Computed values

- Pt₂Se₃Te in P3m1, No. 156: HSE06+D3(BJ) calculated energy gap 0.00 eV
- indium gallium aluminum phosphide (InGaAlP₃) in Cc, No. 9: r2SCAN calculated energy gap 1.93 eV
- titanium oxide (TiO₂) in Pna2₁, No. 33, uniaxial [010] strain of -2%: GFN1-xTB (tight binding) calculated energy gap 3.15 eV; vs experiment: unstrained TiO2 (phase not stated): band gap 3.1 eV (298 K)
- silver aluminum oxide (AgAlO₂) in P6₃/mmc, No. 194, (0001) plane strained biaxially by -1%: HSE06 calculated energy gap 2.87 eV; vs experiment: unstrained AgAlO2 (Pna21): band gap 2.8 eV (powder)
- iron silicide (Fe₂Si) in P3̄m1, No. 164: HSE12s calculated energy gap 0.00 eV
- La-Lu-In compound LaLu₂In in P4/mmm, No. 123: PBEsol calculated energy gap 0.00 eV
- RuAsS in P21/c, on the lattice of RuAsSe: optB88-vdW calculated energy gap 0.85 eV; vs experiment: unstrained RuAsS (arsenopyrite type, P21/c): optical gap 1.2 eV (298 K, approximate, diffuse reflectance)
- Zn-Cu compound Zn₂Cu in P4/nmm, No. 129: LDA calculated energy gap 0.00 eV
- tantalum niobium nitride (TaNb₄N₅) in Amm2, No. 38, keeping the TaW₄N₅ lattice: OFR2 calculated energy gap 0.00 eV
- gallium aluminum arsenide (Ga₃AlAs₄) in Cm, No. 8: HSE06 calculated energy gap 0.82 eV; vs experiment: Ga0.75Al0.25As (alloy, F-43m): band gap 1.81 eV (film, 300 K, direct, reflectivity)
- rutile GeO₂, +3% shear, axes [001] and [110]: r2SCAN calculated energy gap 2.51 eV; vs experiment: unstrained GeO2 (rutile, P42/mnm): band gap 4.68 eV (10 K, optical absorption)
- CsZn₄P₂As in P4/mmm, No. 123: PBEsol (remark: doubtful: the gap is so narrow that the bands may be crossed or inverted) calculated energy gap 0.12 eV
- InAl5P4As2 in P3m1: HSE12s calculated energy gap 1.17 eV
- BaNa2HfSe3S in Cm: r2SCAN calculated energy gap 2.65 eV
- Sc3RuAg2 in P4/mmm: LDA calculated energy gap 0.00 eV
- indium gallium aluminum nitride (InGaAl₂N₄) in R3m, No. 160: HSE06 calculated energy gap 2.19 eV